Calculated properties

With GAM, we obtain for GaLiMn2O6 in R3 a calculated widest gap near the Fermi level of 0.509 eV and a calculated gap between filled and empty levels of 0.509 eV.
With DFT-PBEsol, we obtain for a chlorine-on-selenium substitution (Cl_Se) (site 2 of 4) in a sheet of ordered Hf0.5Zr0.25Ti0.25Se2 (1 in 16) a calculated widest gap near the Fermi level of 0.254 eV and a calculated gap between filled and empty levels of 0.000 eV.
With DD-RSH-CAM+SOC, we obtain for a lutetium-on-scandium substitution (Lu_Sc) (site 1 of 2) in In3N7Sc4 in R3 (12.5% Lu) a calculated widest gap near the Fermi level of 3.292 eV and a calculated gap between filled and empty levels of 3.292 eV.
With HSEsol, we obtain for Al4O23PSc12 in P1 a calculated widest gap near the Fermi level of 2.221 eV, a calculated gap between filled and empty levels of 1.544 eV and a largest spin moment on one atom of 0.455 μB.
Calculations on a neutral As vacancy in ThCdNAs in R-3m (32-atom cell) with DFT (r2SCAN) (remark: doubtful: the moment doesn't fit the electron count, so bands are partly filled on this k-mesh) yield a calculated widest gap near the Fermi level of 0.375 eV and a calculated gap between filled and empty levels of 0.000 eV.
Calculations on a scandium-on-lanthanum substitution (Sc_La) (7-fold site) in La5O9Y in P31m (1 in 10) with hybrid DFT (HSE06) yield a calculated widest gap near the Fermi level of 5.160 eV and a calculated gap between filled and empty levels of 5.160 eV.
With DFT-PBEsol, we obtain for Br5Pb2Rb in I4/mcm a calculated widest gap near the Fermi level of 2.944 eV and a calculated gap between filled and empty levels of 2.944 eV. In the lab, it shows an optical gap of 3.47 eV (polarized optical absorption edge).
Calculations on a barium-on-cesium substitution (Ba_Cs) in At3CaCs in P6_3/mmc (1 in 6) with HISS yield a calculated widest gap near the Fermi level of 3.376 eV and a largest spin moment on one atom of 0.174 μB.
Calculations on Cd substituting for In (site 1 of 2) in CsInBr3 in R-3 (1 in 6) with hybrid DFT (HSE06) yield a calculated widest gap near the Fermi level of 0.446 eV and a calculated gap between filled and empty levels of 0.000 eV.
With HISS+SOC, we obtain for chalcopyrite magnesium germanium diarsenide a calculated widest gap near the Fermi level of 1.932 eV and a calculated gap between filled and empty levels of 1.932 eV.
With HLE17, we obtain for Ga2In2O8Sn in C2/m a calculated widest gap near the Fermi level of 2.308 eV and a calculated gap between filled and empty levels of 2.308 eV.
Calculations on SrZnB2O5 in C2 with hybrid DFT (HSE06) yield a calculated widest gap near the Fermi level of 5.531 eV and a calculated gap between filled and empty levels of 5.531 eV.